DFT results

rigid-ion Morse (force field) gives Li2SnO3 (Cmmm) (+2.4% uniaxial strain along [100], other dimensions held) (remark: without LO-TO splitting) a highest optical phonon frequency at Γ of 731 cm-1. GGA-PBEsol gives FePtCaSi₂ (I-4m2) (remark: without LO-TO splitting) a highest optical phonon frequency at Γ of 422 cm-1. PET-MAD-S 1.6 (machine-learned potential) gives LiZn2GaMg (I-4m2) (remark: without LO-TO splitting) a highest optical phonon frequency at Γ of 283 cm-1. GGA-PBEsol predicts that VZr₅C₂N₄ (P-6m2) (remark: without LO-TO splitting) has a highest optical phonon frequency at Γ of 691 cm-1. PET-MAD-S 1.6 (machine-learned potential) predicts that ZnTi₃N₂ (P6₃/mmc) (remark: without LO-TO splitting) has a highest optical phonon frequency at Γ of 574 cm-1. GGA-PBEsol gives ZnNaSb (P6₃mc) (remark: without LO-TO splitting) a highest optical phonon frequency at Γ of 194 cm-1. SOGGA gives Sc2RuPt (P4/mmm) (+2% biaxial strain in the (100) plane) (remark: without LO-TO splitting) a highest optical phonon frequency at Γ of 322 cm-1. HSE gives Cu₃Au₂ (I4/mmm) (external pressure of 3 GPa) (remark: without LO-TO splitting) a highest optical phonon frequency at Γ of 205 cm-1. r²SCAN gives NiYSi (P6₃/mmc) (remark: without LO-TO splitting) a highest optical phonon frequency at Γ of 368 cm-1. r²SCAN+D3(BJ) gives GaInTe₃ (P2₁/m) (remark: without LO-TO splitting) a highest optical phonon frequency at Γ of 226 cm-1. rVV10 predicts that Cd₃Sn₂SeTe₄ (R-3m) (remark: without LO-TO splitting) has a highest optical phonon frequency at Γ of 132 cm-1. GGA-PBEsol predicts that Ba2Br5 (Ibam) (-0.75% biaxial strain in the (001) plane) (remark: without LO-TO splitting) has a highest optical phonon frequency at Γ of 153 cm-1. As measured, unstrained CuC2N3 (Cmcm) has a highest zone-centre phonon of 2294 cm⁻¹ (powder, Raman and infrared spectroscopy). r²SCAN+D3(BJ) predicts that CuC₂N₃ (Cmcm) ((010) plane strained biaxially by +1%) (remark: without LO-TO splitting) has a highest optical phonon frequency at Γ of 2405 cm-1. r²SCAN predicts that Cd₃Hg₂S₄Se (R3m) ((0001) plane strained biaxially by +2%) (remark: without LO-TO splitting) has a highest optical phonon frequency at Γ of 282 cm-1. GGA-PBEsol predicts that Pt3Au2 (P-3m1) (+3% biaxial strain in the (11-20) plane, other dimensions held) (remark: without LO-TO splitting) has a highest optical phonon frequency at Γ of 134 cm-1. GGA-PBEsol predicts that AuZrBeLi (F-43m) (remark: without LO-TO splitting) has a highest optical phonon frequency at Γ of 398 cm-1. rVV10 gives Nb2TiSnS8 (P-1) (+3% uniaxial strain along [001]) (remark: without LO-TO splitting) a highest optical phonon frequency at Γ of 321 cm-1. SevenNet-0 (machine-learned potential) gives NbLuS₄ (C2/c) (remark: without LO-TO splitting) a highest optical phonon frequency at Γ of 426 cm-1. r²SCAN+rVV10 gives Co4S3OCl4 (P3m1) (on the lattice of Ir4S3OCl4) (remark: doubtful; without LO-TO splitting) a highest optical phonon frequency at Γ of 379 cm-1. When GeO2 (rutile-type, P42/mnm) is measured, the highest zone-centre phonon is 873 cm⁻¹ (300 K, micro-Raman spectroscopy). GGA-PBEsol predicts that GeO₂ (Ima2) (remark: without LO-TO splitting) has a highest optical phonon frequency at Γ of 960 cm-1. HSE predicts that Al₃N₂As (P3m1) (remark: without LO-TO splitting) has a highest optical phonon frequency at Γ of 715 cm-1. r²SCAN gives Al₃NiCoRu (P4mm) ((110) plane strained biaxially by -2%) (remark: without LO-TO splitting) a highest optical phonon frequency at Γ of 433 cm-1. AM05 predicts that L12 TiPd3 (Pm-3m) (remark: without LO-TO splitting) has a highest optical phonon frequency at Γ of 220 cm-1. PET-OMAD-S (machine-learned potential) gives ordered AlP₀.₂₅As₀.₇₅ (I-42m) (remark: without LO-TO splitting) a highest optical phonon frequency at Γ of 401 cm-1.